DFT results

Task: estimate the DFT-PBEsol result for CuS in F-43m.
Answer: cell volume per atom 16.8 Å³ per atom
In experiments on CuS (P63/mmc), the volume is 16.96 Å³/atom (295 K, diffraction).

Task: estimate the PET-OMat-S+D3(BJ) (machine-learned potential) result for C13H10N4S5 in C2, no. 5 (remark: without LO-TO splitting).
Answer: top zone-centre optical mode 3210 cm⁻¹

Task: estimate the DFT-PBEsol result for Bi5Co5V4 in I-4, no. 82.
Answer: formation energy 0.04 eV atom⁻¹

Task: estimate the PET-OMat-S (machine-learned potential) result for Al12V in Im-3, no. 204.
Answer: min. optical phonon freq. at Γ (imag. as negative) 146.0 cm⁻¹

Q: What does DFT-PBEsol give for AlGe4Ni3Y2 in P-4m2, no. 115?
A: The shear modulus (VRH average) is 50.04 GPa, the VRH-averaged elastic modulus E is 132.3 GPa, the C11 is 187.5 GPa, the C12 is 63.91 GPa, the C13 is 111.9 GPa and the C33 is 172.2 GPa.

Task: estimate the WC result for HgSeTeZn in P-4m2, no. 115 (remark: doubtful: it includes the strain energy of another functional's geometry).
Answer: formation energy -0.34 eV atom⁻¹

Q: What does r2SCAN+D3(BJ) give for CTe2 in Pbcn (-2.4% biaxial strain in the (001) plane)?
A: The calculated band-gap energy is 0.72 eV.

Q: What does PET-OMAD-S (machine-learned potential) give for BeCdZnSe3 in Imm2 (remark: without LO-TO splitting)?
A: The top zone-centre optical mode is 490 cm⁻¹.

Task: estimate the DFT (LDA) result for Co2PdPt in P4/mmm, no. 123 (-1% axial strain in the [001] direction).
Answer: calculated band-gap energy 0.00 eV

Q: What does PBEsol+D3(BJ)-ATM give for AlHg7 in Fm-3m, no. 225 (remark: without LO-TO splitting)?
A: The top zone-centre optical mode is 131 cm⁻¹.

Task: estimate the rVV10 result for Mo3ReS7Se in P3m1, no. 156 (remark: without LO-TO splitting).
Answer: top zone-centre optical mode 437 cm⁻¹

Task: estimate the MACE-MPA-0 (machine-learned potential) result for 2H-CuGaO2 in P63/mmc, no. 194 (uniaxial [0001] strain of +2%, laterally clamped).
Answer: energy difference ΔE with respect to the unstrained lattice 5.414 meV/atom and uniaxial stress (tension positive) 7.401 GPa

Q: What does HLE17 give for Al3AsGa2Sb4 in Cm, no. 8 (uniaxial [010] strain of +2%, laterally clamped)?
A: The effective mass of electrons is 0.05 m_0.

Q: What does HSE06+BSE give for CH8N4O4Te in P-1, no. 2 (ε_biax = +2% in the (100) plane)?
A: The binding energy of the first direct exciton is 2.063 eV and the E_X (lowest bright state) is 3.413 eV.

Task: estimate the vdW-DF2 result for C2H7N3Se2 in P-1, no. 2.
Answer: effective mass of electrons 1.40 m_0

Task: estimate the AM05 result for CaFS in C2/m, no. 12 (remark: doubtful).
Answer: effective mass of electrons 1.80 m_0

Task: estimate the MS1 result for I6MnRb2 in Fm-3m, no. 225.
Answer: formation energy -1.04 eV atom⁻¹

Q: What does rVV10 give for C4H8N3O4P in P1, no. 1?
A: The cell volume per atom is 9.5 Å³ per atom.
In experiments on it, the volume is 9.61 Å³/atom (293 K, diffraction).

Q: What does DFT-HSE06 give for AgCo4Sn5 in P4/mmm, no. 123 (remark: doubtful)?
A: The cell volume per atom is 19.7 Å³ per atom.

Q: What does DFT (LDA) give for Mo3NbCN3 in Amm2 (on the lattice of Zr3NbCN3)?
A: The calculated band-gap energy is 0.00 eV.

Q: What does HSE06+D3(BJ) give for C23H11F5O2S2 in P-1, no. 2 (under 2 GPa) (remark: doubtful: the cell isn't fully relaxed)?
A: The cell volume per atom is 9.6 Å³ per atom.
Experiment gives C23H11F5O2S2 (P-1) at ambient pressure a volume of 11.21 Å³/atom (293 K, diffraction).

Q: What does MS-PBEl give for C7Si5 in Pm?
A: The cell volume per atom is 9.4 Å³ per atom.

Q: What does DFT-r2SCAN give for L12 YAl3 in Pm-3m?
A: The cell volume per atom is 19.1 Å³ per atom.

Task: estimate the DFT-HSE06 result for Ga2Mg3O6 in R3m, no. 160.
Answer: C33 263.9 GPa, C44 56.57 GPa, Voigt-Reuss-Hill Poisson ratio ν_VRH 0.352, longitudinal wave velocity of the polycrystalline aggregate 7.409 km s⁻¹, speed of sound (shear waves, polycrystal) 3.542 km s⁻¹ and θ_D from the mean sound velocity 532.8 K